Computed values

Ti$_{3}$CoZn$_{2}$ (P4/mmm, tetragonal) / TASK / DOS within ~0.2 eV of E$_{F}$: 0.654 states/eV per atom
Cr$_{2}$Si$_{2}$O$_{7}$ (C2/m, monoclinic) / DFT-r2SCAN (remark: not the ground state) / highest spin moment of any atom: 2.598 Bohr magnetons
Ag$_{2}$Cu$_{2}$O$_{3}$ (C222, orthorhombic) / DFT-HSE06 / net spin magnetisation per cell: 8 Bohr magnetons / highest spin moment of any atom: 0.723 Bohr magnetons
Sr$_{3}$CuPtO$_{6}$ (C2/c, monoclinic) / HISS (remark: not the ground state) / calculated electronic gap between occupied and empty levels: 4.019 eV / highest spin moment of any atom: 0.747 Bohr magnetons
MgIn$_{4}$Ga$_{4}$(001) surface (I4/mmm, tetragonal), 9.4 Å film / GAM (remark: doubtful) / DOS within ~0.2 eV of E$_{F}$: 0.382 states/eV per atom
Ti$_{3}$Sn (Pm-3m, cubic), germanium dopant on a tin site (Ge$_{\mathrm{Sn}}$), 1 in 8 / DFT-r2SCAN / substitution energy E$_{sub}$: -0.41 eV
Sc$_{3}$Ir$_{2}$NiSn$_{3}$ (P-62m, hexagonal) / DFT-r2SCAN / a: 7.494 Å / c: 3.354 Å
Sn2K3RbI12 (No. 1) / DFT-PBEsol / V/N: 40.5 Å3/atom
PH4Br (P4/nmm), sheet, 1 layer / HSE06+D3 (remark: doubtful: two programs disagree under rVV10) / thickness between the outermost atoms: 2.784 Å
Ba$_{2}$Mg$_{3}$Si$_{4}$ (C2/m, monoclinic), aluminum dopant on a magnesium site (Al$_{\mathrm{Mg}}$) (site 2 of 3), 16.7% Al / DFT-r2SCAN / a: 12.18 Å / length of lattice vector b: 4.572 Å / c: 15.51 Å / mean dopant-site bond length (CN = 4): 2.692 Å / relative change in volume per atom: -1.407 %
YRhGa(010) surface (Pnma, orthorhombic), 8.5 Å film / DFT-r2SCAN / workfunction: 3.75 eV
alpha-Co (P6$_{3}$/mmc, hexagonal), substitutional germanium dopant (Ge$_{\mathrm{Co}}$), 1 in 36 / DFT-r2SCAN / substitution energy E$_{sub}$: -0.02 eV
ScGa$_{3}$Al$_{2}$N$_{6}$ (P2, monoclinic) / DFT-HSE06 / calculated energy gap: 4.19 eV
Y$_{7}$Ga$_{3}$N$_{2}$ (P2/m, monoclinic), mercury dopant on a gallium site (Hg$_{\mathrm{Ga}}$) (12-fold site), 1 in 6 / HISS / DOS within ~0.4 eV of E$_{F}$: 0.267 states/eV per atom
CrB-type ScSi, ruthenium dopant on a silicon site (Ru$_{\mathrm{Si}}$), 1 in 14 / DFT-PBEsol / substitution energy E$_{sub}$: 1.51 eV
Cd3Zn4Se7 (R3), neutral Cd vacancy, 42-atom cell, from the pure elements / TM (remark: doubtful: it includes the strain energy of another functional's geometry) / defect formation energy: 3.00 eV
SrCuTeO$_{6}$ (P312, trigonal), neutral interstitial lithium (Li$_{\mathrm{i}}$), 27-atom cell, from the pure elements / DFT-PBEsol / defect formation energy: -3.63 eV
Rh$_{4}$PtGa$_{5}$(110) surface (P4/mmm, tetragonal), 4.1 Å film / DFT-r2SCAN / calculated energy gap: 0.00 eV
Nb$_{2}$GeO$_{6}$ (Cc, monoclinic) / DFT-r2SCAN / orientationally averaged electronic relative permittivity ε$_{r}$,∞: 5.847 / polarization-averaged long-wavelength refractive index: 2.418
Au$_{2}$Ag (I4$_{1}$/amd, tetragonal), neutral gold interstitial (Au$_{\mathrm{i}}$), 24-atom cell, Au-rich / PET-MAD-S 1.6 (machine-learned potential) / defect formation energy: 3.90 eV
NiCuIn$_{4}$, (101)-cut slab, about 7 Å thick ({111} on the underlying cubic axes) / optPBE-vdW / calculated energy gap: 0.00 eV
TiIr$_{2}$In (I4/mmm, tetragonal), neutral titanium on the iridium site (Ti$_{\mathrm{Ir}}$), 32-atom cell / DFT-r2SCAN / DOS within ~0.4 eV of E$_{F}$: 0.389 states/eV per atom
β-ZnP$_{2}$, bismuth dopant on a zinc site (Bi$_{\mathrm{Zn}}$) (site 1 of 2), 1 in 16 / r²SCAN+rVV10 / substitution energy E$_{sub}$: 3.77 eV
Ba$_{2}$BiTaO$_{6}$ (R-3, rhombohedral), molybdenum dopant on a bismuth site (Mo$_{\mathrm{Bi}}$), 1 in 4 / DFT-r2SCAN / calculated max. energy gap near E$_{F}$: 1.879 eV / calculated electronic gap between occupied and empty levels: 1.879 eV [experimental value: Ba2BiTaO6 (R-3): band gap 3.2 eV (film, 40 nm, optical absorption)]